{"formula": "Sr3SiO", "sg": "Pnma", "case": "+4.5% shear strain between [010] and [001]", "xc": "r²SCAN", "average nearest-neighbor distance [Å]": 2.676, "shortest Sr–neighbor distance in the first coordination shell [Å]": 2.546, "longest Sr bond length in the first coordination shell [Å]": 2.585}
{"formula": "Fe2Mn3Pt", "sg": "P-3m1", "case": "(0001) biaxial strain, ε = -2.4%", "xc": "GGA-PBEsol", "strain along the (0001) plane normal [%]": 1.684}
{"formula": "MnFe2Ni5", "sg": "Cmmm", "xc": "PET-OMat-S (machine-learned potential)", "remark": "without LO-TO splitting", "highest-frequency Γ mode without LO–TO splitting [cm⁻¹]": 302}
{"formula": "Mo3Ni2AgAl15", "sg": "Cm", "xc": "r²SCAN", "Mo-site bond length averaged over the 12 nearest neighbours [Å]": 2.796}
{"formula": "ordered In0.6Al0.4P0.6Sb0.4", "sg": "Imm2", "case": "uniaxial strain ε = -1% along [100]", "xc": "r²SCAN", "volume [Å³ per atom]": 26.8}
{"formula": "K6AsBi", "sg": "P-6m2", "case": "(10-10) biaxial strain, ε = -1%", "xc": "SCAN+rVV10", "calculated E_g^dir [eV]": 0.441}
{"formula": "alpha-ditantalum carbide", "lab value": "volume 13.77 Å³/atom (293 K, diffraction)", "xc": "r²SCAN", "volume [Å³ per atom]": 13.8}
{"formula": "Ni5InCu4Bi2", "sg": "Cm", "case": "on the lattice of Ni5AgCu4Bi2", "xc": "GGA-PBEsol", "average nearest-neighbor distance [Å]": 2.544, "In-site bond length averaged over the 14 nearest neighbours [Å]": 2.747}
{"formula": "TiW2NiSi4", "sg": "Pm", "case": "uniaxial strain ε = +2.4% along [010]", "xc": "HSE", "volume [Å³ per atom]": 13.6}
{"formula": "niobium(IV) selenide", "sg": "P6_3/mmc", "case": "(0001) biaxial strain, ε = -3%", "xc": "rev-vdW-DF2", "mean density of states in a window of roughly ±0.4 eV centred on E_F [states/eV per atom]": 0.596, "strain energy per atom [meV/atom]": 23.61, "average in-plane normal stress (+ tensile, − compressive) [GPa]": -6.042}
{"formula": "NaScO2", "sg": "R-3m", "case": "lattice parameters set to NaYbO2 values", "xc": "HSE", "remark": "doubtful", "average electron effective mass [m_0]": 0.47}
{"formula": "CsRb2RhO4", "sg": "I-4m2", "case": "-2% uniaxial strain along [001]", "xc": "PBEsol+DMFT", "max. long-lived d moment (PM state) [μB]": 0.725, "highest instantaneous on-site magnetic moment of the d electrons [μB]": 1.538, "quasi-particle mass in units of the bare band mass": 1.500}